First-principles data

Q: What does PBE give for cubic strontium hafnate in Pm3̄m?
A: The average volume per atom is 14.4 A^3/atom.

Q: What does r2SCAN give for ordered CdS₀.₆Se₀.₄ in Cm (+3% biaxial strain parallel to (001), zero out-of-plane strain)?
A: The hole effective mass m_h* harmonically averaged over directions is 0.299 m₀.

Task: estimate the PBE result for β-tin nitride in P6₃/m (uniaxial [112̄0] strain of +1.5%, laterally clamped).
Answer: total energy per atom referenced to zero strain 1.614 meV per atom and stress along the uniaxial loading direction (positive for tension) 2.224 GPa

Q: What does LDA give for GePbCSn in P3m1 (remark: doubtful: it includes the strain energy of another functional's geometry)?
A: The formation energy from the elements is 0.78 eV per atom.

Q: What does SCAN give for Mn₆PtAl₂ in P6̄2m (at p = 5 GPa) (remark: doubtful)?
A: The average volume per atom is 11.4 A^3/atom.

Q: What does r2SCAN give for WSSe in R3m?
A: The calculated smallest direct gap is 1.932 eV.
Experimentally, WSSe (alloy, P63/mmc) has an optical gap of 1.77 eV (1 layer, micro-photoluminescence peak).

Q: What does PBEsol give for CoCuGeSi in Pmc2₁ (under uniaxial strain of -2.4% in the [010] direction)?
A: The average volume per atom is 12.8 A^3/atom.

Q: What does PBE give for RhGe in Pm-3m?
A: The cell length a is 3.083 Å, the calculated density is 9.949 g/cm³, the average nearest-neighbor distance ⟨d_NN⟩ is 2.670 Å, the minimum first-shell coordination distance d_min of Rh is 2.670 Å and the longest Rh bond length in the first coordination shell is 2.670 Å.
In experiments on RhGe (orthorhombic, Pnma), the density is 9.7 g/cm³.

Task: estimate the LDA result for chalcopyrite magnesium silicon nitride in I4̄2d.
Answer: average volume per atom 10.4 A^3/atom

Task: estimate the PBE result for Cr3Si-type Mo₃Os (remark: without LO-TO splitting).
Answer: highest-frequency Γ mode without LO–TO splitting 277 1/cm

Task: estimate the PBE+D3(BJ) result for MoReS₂Se₂ in P6̄m2.
Answer: electronic density of states at the Fermi level N(E_F) 0.385 states/eV per atom, spin polarisation near the Fermi level -6.47 % and highest spin moment of any atom 0.297 μ_B

Task: estimate the SevenNet-l3i5 (machine-learned potential) result for YGe₂NbO₈ in I4̄.
Answer: formation energy from the elements -2.28 eV per atom

Task: estimate the PBEsol result for CoPt in Pm3̄m (at p = 6 GPa) (remark: doubtful).
Answer: spin polarisation near the Fermi level -84.84 %

Q: What does r2SCAN give for In₂GaTe₃ in Immm?
A: The cell length a is 4.308 Å, the unit cell dimension b is 6.203 Å, the c is 12.91 Å, the calculated density is 6.569 g/cm³ and the average nearest-neighbor distance ⟨d_NN⟩ is 3.036 Å.

Q: What does PET-OMAD-S (machine-learned potential) give for HfSi₂Ge₃ in Cm?
A: The lowest zone-center optical phonon frequency (negative if imaginary) is 37.05 1/cm.

Q: What does MACE-MPA-0 (machine-learned potential) give for ScInGa₂Al₂N₆ in Cm?
A: The average volume per atom is 12.5 A^3/atom.

Q: What does PBE give for Ga₂Al₄AsPSb₄ in P3m1?
A: The cell length a is 4.259 Å, the c is 20.89 Å, the calculated density is 4.251 g/cm³ and the average nearest-neighbor distance ⟨d_NN⟩ is 2.562 Å.

Task: estimate the PBE+U result for RuMnO4 in C2/m.
Answer: formation energy from the elements -1.55 eV per atom

Q: What does PBE give for MnSnNSb in P3m1?
A: The total magnetic moment per atom is 0.74 μB per atom.

Task: estimate the HSE06 result for CdI2-type hafnium diselenide (at p = 2 GPa) (remark: doubtful: the step to a band edge, which was taken from another method's bands, may not hold here).
Answer: calculated energy gap 0.67 eV
Experimentally, HfSe2 (P-3m1) at ambient pressure has a band gap of 1.1 eV.

Task: estimate the PBEsol result for orthorhombic calcium chloride in Pnnm.
Answer: bulk modulus 22 GPa

Task: estimate the PBE result for WAlN in P4/nmm (same cell size and shape as TaAlN).
Answer: density of states within about 0.2 eV of the Fermi energy 0.367 states/eV per atom

Q: What does LDA give for L12 Pt3In in Pm-3m (+1.6% biaxial strain in the (111) plane)?
A: The electronic density of states at the Fermi level N(E_F) is 0.782 states/eV per atom, the average electron speed at the Fermi level is 3.924 10⁵ m/s, the total energy per atom referenced to zero strain is 8.810 meV per atom and the direction-averaged in-plane stress σ_ip (positive for tension) is 5.400 GPa.

Task: estimate the LDA result for ScInN2 in R-3m.
Answer: average volume per atom 11.6 A^3/atom

Task: estimate the EAM (force field) result for Fe2CoPd2Ni3 in C2/m (-0.8% biaxial strain in the (010) plane).
Answer: average volume per atom 12.2 A^3/atom

Q: What does revPBE give for NaBaTiBiO₆ in F4̄3m (remark: doubtful)?
A: The hole effective mass m_h* harmonically averaged over directions is 1.382 m₀.

Q: What does r2SCAN give for cubic perovskite potassium tantalate (under uniaxial strain of -3% in the [111] direction)?
A: The static dielectric constant ε_0 is 552.9.
In experiments on unstrained KTaO3 (Pm-3m), the static permittivity is 242 (298 K, at 200 kHz).

Task: estimate the PET-MAD-S 1.6 (machine-learned potential) result for InGaSb2 in F-43m.
Answer: average volume per atom 32.0 A^3/atom

Task: estimate the r2SCAN result for LiPdIn₂ in Fm3̄m (remark: without LO-TO splitting).
Answer: highest-frequency Γ mode without LO–TO splitting 311 1/cm

Q: What does PBE give for B2 thallium chloride?
A: The calculated energy gap is 1.93 eV.
When TlCl (Pm-3m) is measured, the band gap is 3.2 eV (cubic).

Task: estimate the non-SCC DFTB (tight binding) result for SiO2 in Ima2 (+2% biaxial strain in the (001) plane).
Answer: total energy per atom referenced to zero strain 5.880 meV per atom and direction-averaged in-plane stress σ_ip (positive for tension) 2.783 GPa

Q: What does r²SCAN+rVV10 give for Ca2Bi2Te5 in P-3m1?
A: The density of states within about 0.2 eV of the Fermi energy is 0.646 states/eV per atom.